Compound  Space group  System  Method  Remark  Result  measured
ordered InBr0.5I0.5  Cm  +2% biaxial strain in the (001) plane, other dimensions held  HSE06@PBE  -  calculated direct band gap 1.153 eV  -
cesium silver chromium chloride (Cs2AgCrCl6)  P-3m1  +1% uniaxial strain along [11-20]  PBE  -  net magnetic moment μ 0.30 μB/atom  -
Hf-Co-Al compound HfCo4Al8  I4/mmm  -  SevenNet-0 (machine-learned potential)  -  formation energy per atom -0.55 eV per atom  -
rock-salt CrN  Fm-3m  -  RPBE  not the ground state  incompressibility 206 GPa  bulk modulus = 257 GPa (powder, 300 K, synchrotron X-ray diffraction in a large-volume press)
beta-BeO  -  +2% biaxial strain in the (001) plane  PBE  without LO-TO splitting  ω_max(Γ) 943 cm^-1  unstrained BeO (bromellite, P63mc): highest zone-centre phonon = 1097 cm⁻¹ (Raman)
Pt-Pd-Sn compound PtPdSn8  C222  -  PET-OMat-S (machine-learned potential)  -  formation energy per atom -0.26 eV per atom  -
Bi2Se2Te  -  two-dimensional (2D) nanosheet, -1.6% biaxial strain in its plane  LDA  -  E_strain 4.153 meV/atom; mean in-plane stress (σxx + σyy)/2 (negative in compression) -1.384 N/m  -
Zn2HfSiO6  R3  -  PBEsol  -  formation energy per atom -2.44 eV per atom  -
Fe-Co-Ni compound Fe3Co2Ni  P4/mmm  +1% uniaxial strain along [001]  EAM (force field)  -  atomic volume 11.4 Å³/atom  -
Mo-Ag compound MoAg  Cmmm  +2.4% uniaxial strain along [100], other dimensions held  PBEsol  -  DOS near EF (about ±0.2 eV) 0.684 states/eV per atom; average electron speed at the Fermi level 5.759 10⁵ m/s; E_strain 6.391 meV/atom; uniaxial stress (+ tensile, − compressive) 5.187 GPa  -
chromium tantalum carbide (CrTaC2)  R-3m  no spin  PBEsol  -  a 3.050 Å; lattice parameter c 14.33 Å; calculated density 11.09 g/cc; average distance from each atom to its closest neighbor 2.104 Å  -
rutile GeO2  P42/mnm  -0.5% biaxial strain in the (001) plane  PBEsol  without LO-TO splitting  ω_max(Γ) 827 cm^-1  unstrained GeO2 (rutile-type, P42/mnm): highest zone-centre phonon = 873 cm⁻¹ (300 K, micro-Raman spectroscopy)
Sn2GeSiO8  Pm  +3% biaxial strain in the (001) plane  SevenNet-l3i5 (machine-learned potential)  -  E_strain 17.71 meV/atom; mean in-plane normal stress in the tension-positive convention 8.746 GPa  -
WGeSi  Amm2  -  WC  -  DOS near EF (about ±0.4 eV) 0.206 states/eV per atom  -
Pb2GeSiO8  Cmm2  +1% biaxial strain in the (010) plane  PET-MAD-S 1.6 (machine-learned potential)  -  atomic volume 11.3 Å³/atom  -
scandium niobium germanide (ScNbGe4)  I422  -  PET-OMat-S (machine-learned potential)  -  minimum optical phonon frequency ω_min at the Γ point (imaginary modes negative) 75.53 cm^-1  -